Task: estimate the r2SCAN result for monoclinic FeNiW$_2$O$_8$ (C2/m, no. 12).
Answer: net magnetization 0.50 μ_B/atom

Q: What does PBE give for CoPt3Ni2 (P2/m)?
A: The net magnetization is 0.73 μ_B/atom.

Q: What does PBE give for hexagonal MoReS$_4$ (P-6m2, no. 187)?
A: The net magnetization is 0.06 μ_B/atom.

Task: estimate the TPSS result for NbFe6Ge6 (P6/mmm).
Answer: net magnetization 0.97 μ_B/atom

Q: What does PBE+D3(BJ) give for trigonal VW$_2$MoS$_8$ (P3m1, no. 156)?
A: The net magnetization is 0.07 μ_B/atom.

Q: What does PBE give for tetragonal Co$_2$OS (P-4m2, no. 115) (spins ferromagnetic)?
A: The net magnetization is 0.48 μ_B/atom.

Experiment gives Ni0.75Pd0.25 (alloy, Fm-3m) a saturation moment per atom of 0.59 μB.
Task: estimate the r2SCAN result for orthorhombic Ni$_3$Pd (Pmm2, no. 25).
Answer: net magnetization 0.65 μ_B/atom

Q: What does PBE give for monoclinic MnFe$_3$ (C2/m, no. 12) (+4.5% uniaxial strain along [001])?
A: The net magnetization is 0.00 μ_B/atom.

Q: What does PBEsol give for Fe$_2$AlO$_4$ spinel (+1.5% biaxial strain in the (111) plane, other dimensions held)?
A: The net magnetization is 1.29 μ_B/atom.

Q: What does PBEsol give for orthorhombic CoAg$_2$Cu (Pmm2, no. 25) (-1.5% biaxial strain in the (001) plane)?
A: The net magnetization is 0.40 μ_B/atom.

Q: What does PBE give for orthorhombic gadolinium scandium oxide?
A: The net magnetization is 1.40 μ_B/atom.

Task: estimate the revPBE result for trigonal CoRuNi (P3m1, no. 156) (remark: doubtful).
Answer: net magnetization 0.00 μ_B/atom

Task: estimate the PBE+U result for triclinic NaNiSi$_3$O$_8$ (P-1, no. 2).
Answer: net magnetization 0.00 μ_B/atom

Task: estimate the PBE+U result for monoclinic Rb$_2$Ag$_4$Co$_2$O$_5$ (P2$_1$/c, no. 14).
Answer: net magnetization 0.00 μ_B/atom

Q: What does r2SCAN give for rhombohedral K$_6$Mn$_7$O$_{14}$ (R-3, no. 148)?
A: The net magnetization is 1.00 μ_B/atom.

Q: What does PBEsol give for hexagonal Co$_3$NiCu$_3$Zn (P-6m2, no. 187) (at 2 GPa)?
A: The net magnetization is 0.62 μ_B/atom.

Task: estimate the PBE+U result for monoclinic MgNiV$_4$O$_8$ (Cc, no. 9).
Answer: net magnetization 0.00 μ_B/atom

Q: What does r2SCAN give for trigonal LiPbVF$_6$ (P-31c, no. 163)?
A: The net magnetization is 0.22 μ_B/atom.

Q: What does PBEsol give for FeNiO2 (C2/m) (+1% uniaxial strain along [010])?
A: The net magnetization is 0.00 μ_B/atom.

Q: What does r2SCAN give for AgCrSeTe (R3m) (-3% biaxial strain in the (0001) plane)?
A: The net magnetization is 0.75 μ_B/atom.

In the lab, CoFe (phase not stated) shows a saturation moment per atom of 2.4 μB (293 K).
Task: estimate the PBEsol result for orthorhombic CoFe (Cmmm, no. 65).
Answer: net magnetization 2.17 μ_B/atom

Task: estimate the r2SCAN result for orthorhombic FeCoB$_2$ (Pmn2$_1$, no. 31) (-1.5% biaxial strain in the (010) plane).
Answer: net magnetization 0.34 μ_B/atom

Q: What does LAK give for orthorhombic VNbO$_4$ (Cmmm, no. 65)?
A: The net magnetization is 0.33 μ_B/atom.

Q: What does LDA give for tetragonal Ca$_2$TiMnO$_6$ (P4/mmm, no. 123) (at 12 GPa) (remark: not the ground state)?
A: The net magnetization is 0.30 μ_B/atom.

Task: estimate the r2SCAN result for cubic MnCoNi$_2$ (F-43m, no. 216).
Answer: net magnetization 1.68 μ_B/atom

Task: estimate the PBE result for orthorhombic Co$_3$Ni$_5$B$_4$ (Amm2, no. 38) (at 4 GPa).
Answer: net magnetization 0.14 μ_B/atom

Q: What does WC give for tetragonal MnAuAl$_4$ (I422, no. 97)?
A: The net magnetization is 0.37 μ_B/atom.

Task: estimate the r2SCAN result for orthorhombic Cr$_2$PtO$_5$ (Cmcm, no. 63).
Answer: net magnetization 0.00 μ_B/atom

Task: estimate the PBEsol result for orthorhombic BaGdSi$_4$ (Immm, no. 71) (+2% biaxial strain in the (010) plane).
Answer: net magnetization 1.14 μ_B/atom

Q: What does PBE give for tetragonal Cu$_2$MnHfS$_4$ (I-42m, no. 121) (remark: not the ground state)?
A: The net magnetization is 0.62 μ_B/atom.

Q: What does PBEsol give for monoclinic Fe$_3$CoPd$_3$ (Cm, no. 8)?
A: The net magnetization is 1.59 μ_B/atom.

Q: What does r2SCAN give for tetragonal Tb$_2$BiO$_2$ (I4/mmm, no. 139)?
A: The net magnetization is 2.38 μ_B/atom.